Computed values

With PBEsol, we obtain for GaAlNAs (P3m1) a volume of 16.1 Å³/atom.
Calculations on BaSr2O3 (P-3m1) with HSE06@PBE yield a calculated smallest direct gap of 4.301 eV.
With HSE06@PBE, we obtain for Tl2ZnZrS4 (C2/m) a calculated band gap of 1.77 eV.
Calculations on germanium carbide (GeC) (P3m1) with PBEsol+D3(BJ) yield a mean electron mass of 0.42 m_e.
With PBE, we obtain for MgNiH2 (P4/mmm) a volume of 8.8 Å³/atom.
Calculations on MgCd2Zn3O6 (C222) (+0.5% biaxial strain in the (010) plane) with PBEsol+D3 yield a mean electron mass of 0.12 m_e.
With PET-OMat-S (machine-learned potential), we obtain for TlGaSeTe (Fmmm) (+2% uniaxial strain along [100]) a volume of 30.6 Å³/atom.
Calculations on YGa2AlO6 (R3) with PBE yield a mean electron mass of 0.34 m_e.
Calculations on MgZnSn2O6 (R3) (+1.2% biaxial strain in the (0001) plane) with PBE+D3(BJ) yield an energy relative to the unstrained cell of 3.278 meV/atom and a mean in-plane stress, positive in tension of 3.772 GPa.
With PBE, we obtain for chalcopyrite copper gallium disulfide (I-42d) a volume of 19.5 Å³/atom. As measured, CuGaS2 (I-42d) has a volume of 18.75 Å³/atom (diffraction).
With HSE06@PBE, we obtain for InGaO3 (R3c) (-0.8% biaxial strain in the (11-20) plane) a calculated band gap of 3.36 eV. Measurements on unstrained InGaO3 (β-Ga2O3 type, C2/m) find a band gap of 3.3 eV (approximate).
Calculations on A15 Ti3Sb with PBEsol (remark: doubtful: it includes the strain energy of another functional's geometry) yield an energy of formation of -0.43 eV/atom.
With PBE, we obtain for wurtzite ZnO (P63mc) (-2% uniaxial strain along [0001]) a volume of 12.3 Å³/atom. In experiments on unstrained ZnO (P63mc), the volume is 11.80 Å³/atom (diffraction).
Calculations on Ga2InN3 (I4/mmm) with LDA yield a volume of 10.5 Å³/atom.
With HSE06@PBE, we obtain for a two-dimensional structure of BiAsSe2Te a calculated smallest direct gap of 1.359 eV.
With PBE+D3, we obtain for In2AlN2As (P3m1) (remark: doubtful: the cell is unstable against strain in DFT) an elastic constant C11 of 143.6 GPa, an elastic constant C12 of 64.06 GPa, an elastic constant C13 of 14.36 GPa, an elastic constant C33 of 63.98 GPa and an elastic constant C44 of -29.16 GPa.